DFT results

Calculations on Zr2PCl2 in R-3m with r2SCAN, from the Fermi surface yield an average Drude plasma frequency of 4.37 eV. Calculations on CoTiB in P-62m, No. 189 with r2SCAN yield a net magnetic moment μ of 0.0 Bohr magnetons per atom. With r2SCAN, we obtain for CaPt2B in P6222 a V/N of 16 Å3/atom. Calculations on L10 FePd in P4/mmm with PBEsol yield an electrical resistivity due to phonon scattering at 300 K along the least resistive direction of 2.28 micro-ohm cm, a mean spin polarisation of the phonon-limited current of 88 %, an absolute value of the average spin polarisation of the phonon-limited current of 88 % and a phonon-limited current spin polarization P, maximized over direction of 90 %. Calculations on VOBr in Pmmn, No. 59 with r2SCAN+rVV10 yield a calculated lowest direct bandgap of 0.87 eV. With optB86b-vdW, we obtain for layered perovskite MgK<sub>2</sub>F<sub>4</sub> a formation energy per atom of -3.3 eV per atom. With r2SCAN, we obtain for AgPtHf<sub>4</sub> in P4/mmm, No. 123 a formation energy per atom of -0.4 eV per atom. With r2SCAN, we obtain for Co<sub>4</sub>ScLaB<sub>4</sub> in P4/mmm, No. 123 a net magnetic moment μ of 0.0 Bohr magnetons per atom. With r2SCAN+D4, we obtain for AgH<sub>3</sub>F<sub>4</sub> in R-3, No. 148 a net magnetic moment μ of 0.0 Bohr magnetons per atom. With r2SCAN with the coupling to phonons, we obtain for InRhRuTi in F-43m, No. 216 a r2SCAN Sommerfeld coefficient of 1.15 mJ/(mol K²). Calculations on GaIn<sub>2</sub>NaF<sub>6</sub> in Fm-3m, No. 225 with DD-RSH-CAM with spin-orbit coupling yield a calculated energy by which the lowest direct gap exceeds the band gap with the DD-RSH-CAM functional of 0.00 eV. With r2SCAN, we obtain for Bi<sub>3</sub>TlPt<sub>2</sub> in Pm, No. 6 a net magnetic moment μ of 0.0 Bohr magnetons per atom. Calculations on wolframite-type InVO4 in P2/c with r2SCAN+rVV10 yield a V/N of 11 Å3/atom. Experimentally, InVO4 (Cmcm) has a volume of 13.53 Å³/atom (diffraction). Calculations on SrGeB2O6 in P1 with HSE06 yield a calculated band gap of 6.4 eV. With r2SCAN, we obtain for Na2TiGeO5 in P4/nmm a calculated band gap of 3.9 eV. Calculations on AgTbTe<sub>2</sub> in P-42<sub>1</sub>m, No. 113 (temperature: 300) with Boltzmann equation in r2SCAN yield a Tr(κ<sub>L</sub>)/3 (r2SCAN, T = 300 K) of 0.99 W/mK, a κ<sub>lat</sub> along the lowest-conductivity axis (T = 300 K, BTE, r²SCAN) of 0.97 W/mK, a r2SCAN Boltzmann-transport lattice thermal conductivity anisotropy (highest/lowest direction) at 300 K of 1.03, a ⟨Γ/ω⟩ (phonon BTE, r2SCAN, 300 K) of 6.1 % and a relative coherence contribution to the lattice thermal conductivity at 300 K (BTE, r2SCAN) of 16 %. With r2SCAN+U, we obtain for NiSrO<sub>2</sub> in Fd-3m, No. 227 an electron effective mass m* of 0.56 m_e. With r2SCAN, we obtain for Ga<sub>2</sub>LiKAs<sub>2</sub> in P-6m2, No. 187 a calculated band gap of 0.2 eV. With r2SCAN, we obtain for SrLiSCl in P4/mmm, No. 123 a theoretical density of 2.75 g cm⁻³ and a cohesion energy of 4.06 eV per atom. With r2SCAN, we obtain for ZnMgSi<sub>2</sub>O<sub>6</sub> in Pbca, No. 61 a formation energy per atom of -2.8 eV per atom. Calculations on ZnN<sub>2</sub>O<sub>6</sub> in R3, No. 146 with r2SCAN+rVV10 yield a calculated band gap of 3.8 eV. With r2SCAN, we obtain for Sr(N3)2 in R-3m a theoretical density of 2.52 g cm⁻³, an E<sub>compound</sub> − E<sub>competing</sub> phases of 144 meV/atom and a cohesion energy of 4.51 eV per atom. Measurements on Sr(N3)2 (Fddd) find a density of 2.73 g/cm³. With r2SCAN, we obtain for BiRbTe<sub>2</sub> in R-3m, No. 166 a V/N of 39 Å3/atom. Calculations on RbH in P6<sub>3</sub>/mmc, No. 194 with r2SCAN, of the electrons alone, at long wavelengths yield a refr. index of 1.520 and a birefringence Δn of 0.022.